DFT results

DFT (PBEsol) predicts that FeNbF6 [Fm-3m] (AFM, alternating (001) planes) has an average volume per atom of 16.0 Å³/atom. When FeNbF6 (R-3) is measured, the volume is 14.85 Å³/atom (diffraction).
r2SCAN meta-GGA predicts that Ru4Cu [I4/m] has an average volume per atom of 13.3 Å³/atom.
r²SCAN+D3(BJ) predicts that C2Cl4N3P [Cmcm] (pressurized to 2 GPa) has an average volume per atom of 17.3 Å³/atom.
PBEsol+D3(BJ) predicts that Cu2Ga2S3Te [C2] has an average volume per atom of 19.8 Å³/atom.
rev-vdW-DF2 predicts that CuAg3Mo2Te8 [F222] has an average volume per atom of 30.5 Å³/atom.
r2SCAN meta-GGA predicts that chalcopyrite CuGaTe2 [I-42d] (+1.5% uniaxial strain along [100]) has an average volume per atom of 27.5 Å³/atom.
DFT (PBEsol) predicts that Sb2InSn [P4/mmm] (-3% biaxial strain in the (001) plane) has an average volume per atom of 26.3 Å³/atom.
DFT (PBEsol) predicts that Zn2CuGaSe4 [Amm2] has an average volume per atom of 22.1 Å³/atom.
rVV10 gives Zr2Al3Ni [R-3m] an average volume per atom of 16.8 Å³/atom.
PET-OMat-S (machine-learned potential) gives Ru2Pt [P-3m1] (at 20 GPa) an average volume per atom of 13.9 Å³/atom.
r2SCAN meta-GGA predicts that Ag2SnSe3 [Cmc21] has an average volume per atom of 27.9 Å³/atom.
r2SCAN meta-GGA predicts that La2AlO2 [I4/mmm] has an average volume per atom of 23.5 Å³/atom.
BEEF-vdW predicts that Sr4AuCu3 [Pmm2] has an average volume per atom of 29.8 Å³/atom.
r2SCAN meta-GGA predicts that Cd6MgZnS6Se2 [Fmm2] (+3.6% (010) biaxial strain) has an average volume per atom of 26.0 Å³/atom.
PET-MAD-S 1.6 (machine-learned potential) predicts that ordered Ta0.5Nb0.5W [Fm-3m] has an average volume per atom of 16.9 Å³/atom.
vdW-DF2 gives FeCo2Ga3 [P4/mmm] (remark: doubtful: the cell isn't fully relaxed) an average volume per atom of 13.0 Å³/atom.
PET-OMAD-S (machine-learned potential) gives Ti3NbCoAl5 [P4mm] (-1% uniaxial strain along [001]) an average volume per atom of 14.9 Å³/atom.
DFT (PBEsol) predicts that In2Al2NP3 [Pmm2] has an average volume per atom of 19.8 Å³/atom.
r²SCAN+D3(BJ) gives C31H19N3 [Cc] (pressurized to 1.5 GPa) an average volume per atom of 9.0 Å³/atom. In the lab, C31H19N3 (Cc) at ambient pressure shows a volume of 10.31 Å³/atom (102 K, diffraction).
HSE06 hybrid DFT gives Rh4NiAl5 [P4/mmm] an average volume per atom of 12.8 Å³/atom.
r2SCAN meta-GGA predicts that BaS [P63/mmc] has an average volume per atom of 32.6 Å³/atom. In experiments on BaS (Fm-3m), the volume is 32.58 Å³/atom (diffraction).
SCAN gives V2PdCu [P4/mmm] an average volume per atom of 12.9 Å³/atom.
PET-OMAD-S (machine-learned potential) gives Sn3SeTe2 [P-3m1] (-1% [0001] uniaxial strain) an average volume per atom of 29.3 Å³/atom.
DFT (PBEsol) predicts that SmAsO4 [I41/a] (+1.6% biaxial strain in the (001) plane) has an average volume per atom of 12.4 Å³/atom.
HSE06 hybrid DFT gives Ga3Al3P4N2 [P3m1] (-3.6% (11-20) biaxial strain) an average volume per atom of 16.1 Å³/atom.
MACE-MPA-0 (machine-learned potential) gives Mg2HgS2Te [Imm2] an average volume per atom of 27.7 Å³/atom.
r²SCAN+rVV10 gives C4Cl4S3 [P-1] (-0.75% (001) biaxial strain) an average volume per atom of 20.1 Å³/atom. Experimentally, unstrained C4Cl4S3 (P-1) has a volume of 21.18 Å³/atom (180 K, diffraction).
r2SCAN meta-GGA predicts that Fe2Rh8Zn2SnPb3 [I4/mmm] (+1.6% [001] uniaxial strain) has an average volume per atom of 15.6 Å³/atom.
PET-OMAD-S+D3(BJ) (machine-learned potential) predicts that ordered BaSe0.8Te0.2 [I4/m] has an average volume per atom of 35.1 Å³/atom.
HSE06 hybrid DFT predicts that Ba5BiSbO2 [Cm] has an average volume per atom of 34.6 Å³/atom.
PET-OMat-S (machine-learned potential) predicts that Ta4Pd [I4/m] (pressurized to 7.5 GPa) has an average volume per atom of 17.0 Å³/atom.
DFT (PBEsol) predicts that Au4GeSb3 [Pm-3m] has an average volume per atom of 21.8 Å³/atom.